First-principles data

Crystal, Space group, Case, lab value, Theory, Remark, Result
SrAlGeH, "P3m1, No. 156", "+2% biaxial strain in the (10-10) plane, other dimensions held", -, SevenNet-0 (machine-learned potential), -, "strain energy 4.258 meV atom⁻¹; average in-plane normal stress (+ tensile, − compressive) 1.622 GPa"
wurtzite GaSb, "P63mc, No. 186", -, "GaSb (P63mc): band gap = 0.84 eV (nanostructure, monochromated valence EELS onset)", HSE06, -, calculated band gap 0.57 eV
In3GaTeSe3, "R3m, No. 160", -, -, PET-OMat-S+D3(BJ) (machine-learned potential), -, G_VRH 14.68 GPa; VRH Young's modulus 37.20 GPa; stiffness matrix element C11 63.00 GPa; stiffness matrix element C12 20.94 GPa; stiffness matrix element C13 12.20 GPa; stiffness matrix element C33 35.41 GPa
C5H4O3, "P21/c, No. 14", -, "volume = 10.32 Å³/atom (293 K, diffraction)", MACE-MPA-0+D3(BJ) (machine-learned potential), doubtful: it relaxed to a cell whose proportions differ from the given one's by over 8%, mean atomic volume 11.2 A^3/atom
Li8SF6, "R-3, No. 148", -, -, r2SCAN, -, mean atomic volume 10.4 A^3/atom
TlGeBiI6, "P312, No. 149", -, -, PBEsol, -, ΘD (elastic) 92.19 K
ScNbInC, "P-3m1, No. 164", -, -, PBEsol+DMFT, -, largest screened d-shell local moment in the paramagnetic phase 0.107 μB; largest equal-time local magnetic moment of any d shell 1.702 μB; mass enhancement m*/m 1.050
6H-SiC, "P63mc, No. 186", started as P63mc (form 1), "formation enthalpy = -65.2 kJ/mol, or -0.338 eV/atom (6H, 298 K)", PBEsol, -, E_form -0.27 eV per atom
C12Cl8N4Se2, "C2/m, No. 12", -, -, HSE06+D3(BJ), "doubtful: a missing or small moment may come from starting with too little spin, or none", calculated band gap 0.50 eV
CuZrF6, I4/m, -, -, HSE06, "doubtful: the cells may differ in a second way, such as a distortion that only some of them made, so their differences needn't come from the stated change", calculated band gap 3.73 eV
CuGeIn2O5, "P3m1, No. 156", -, -, r²SCAN+rVV10, -, calculated band gap 0.00 eV
Cl, "Cmce, No. 64", -, "volume = 27.53 Å³/atom (22 K, diffraction)", LDA, doubtful: it relaxed to a cell whose proportions differ from the given one's by over 8%, mean atomic volume 21.8 A^3/atom
Ga2SiO, "I-42d, No. 122", -, -, TPSS, doubtful: it includes the strain energy of another functional's geometry, E_form -0.54 eV per atom
Mg2Hg2S3Se, "R3m, No. 160", -, -, mBJ, -, direction-averaged hole mass mh (harmonic mean) 0.475 m₀; median energy of optical excitations 6.694 eV
Pd2InSn, "Pmmm, No. 47", -, -, PBEsol, -, mean atomic volume 18.0 A^3/atom
KCuZnO2, "C2/m, No. 12", -, -, MACE-MPA-0 (machine-learned potential), -, G_VRH 15.87 GPa; VRH Young's modulus 42.98 GPa; Poisson's ratio (Hill) 0.354; aggregate compressional wave velocity VP 4.164 km/s; transverse elastic wave velocity in the polycrystal 1.979 km/s; ΘD (elastic) 260.9 K
SrPbH2O2ClBr, "P3m1, No. 156", -, -, PBEsol, -, conduction-band effective mass 0.46 m₀
HgZnSe2, Cm, Cm order with 54% unlike pairs, -, MS1, doubtful: it includes the strain energy of another functional's geometry, E_form -0.42 eV per atom
LiTaO3, "Pnma, No. 62", at 12 GPa, "LiTaO3 (R3c) at ambient pressure: density = 7450 kg/m³ (single crystal, trigonal 3m)", HSE06, -, lattice parameter a 5.066 Å; b-axis lattice constant 7.258 Å; c 4.653 Å; crystal density 9.158 g/cm3; mean NN distance 1.858 Å; shortest O–neighbor distance in the first coordination shell 1.827 Å
Ta4CrFe3, "I4/mmm, No. 139", I4/mmm order with 50% unlike pairs, -, r2SCAN, doubtful, E_form -0.01 eV per atom
Mo4ZrSTe9, "Cm, No. 8", -, -, rVV10, -, mean atomic volume 26.7 A^3/atom
tetragonal CrB, -, at 5 GPa, CrB (Cmcm) at ambient pressure: volume = 8.50 Å³/atom (diffraction), SevenNet-l3i5 (machine-learned potential), -, mean atomic volume 8.2 A^3/atom
C24H56BiI9N4, "P-1, No. 2", "+3% uniaxial strain along [010], other dimensions held", unstrained C24H56BiI9N4 (P-1): optical gap = 1.58 eV (absorption onset), r²SCAN+SOC, -, calculated band gap 2.17 eV
C32H16O6, "P21/c, No. 14", -, -, M06-SX, -, calculated Eg (direct) 1.789 eV